Calculated properties

Crystal	Space group	System	Functional	Remark	Result	lab value
ZnHgSn2O6	R3	on the lattice of ZnHgPb2O6	HSE12+SOC	-	computed energy gap 1.97 eV	-
LiFe5	P4/mmm	-	HSE06	without LO-TO splitting	top zone-centre optical mode 362 cm⁻¹	-
ZnMgAg2As2	P-4m2	-	HSE06	without LO-TO splitting	top zone-centre optical mode 236 cm⁻¹	-
rock-salt TaC	Fm-3m	+1.6% biaxial strain in the (110) plane	rev-vdW-DF2	doubtful	elastic strain energy 11.12 meV per atom	-
KZnAs	P4/nmm	-	r²SCAN	-	volume 24.2 Å³/atom	KZnAs (P63/mmc): volume = 26.43 Å³/atom (diffraction)
KAsF6	R-3	+1.5% uniaxial strain along [0001]	GGA-PBEsol	without LO-TO splitting	top zone-centre optical mode 655 cm⁻¹	unstrained KAsF6 (R-3): highest zone-centre phonon = 703 cm⁻¹ (powder, infrared absorption)
Sn2TiS2Se4	P-3m1	+1.5% biaxial strain in the (0001) plane	CAM-B3LYP	-	computed smallest direct gap 3.442 eV	-
Cu2BeBrCl3	Cm	-2.4% biaxial strain in the (010) plane	r²SCAN	without LO-TO splitting	top zone-centre optical mode 546 cm⁻¹	-
OsNaCsO4	I-4	-	GGA-PBEsol	-	bulk modulus K 16 GPa	-
Sn5GeSi3C	Cm	-	PET-OMat-S (machine-learned potential)	-	volume 25.6 Å³/atom	-
In4Al2N5As	P3m1	-	GGA-PBEsol	-	volume 15.6 Å³/atom	-
Al2InAs3	Imm2	-3.6% biaxial strain in the (001) plane, other dimensions held	GGA-PBEsol	-	computed energy gap 1.08 eV	-